Simulation summary

Within HSE06+D3, GeF4 (tetrafluorogermane) (C2/c) is found to have an atomic volume of 16 Å^3/atom. As measured, GeF4 (I-43m) has a volume of 16.50 Å³/atom (diffraction).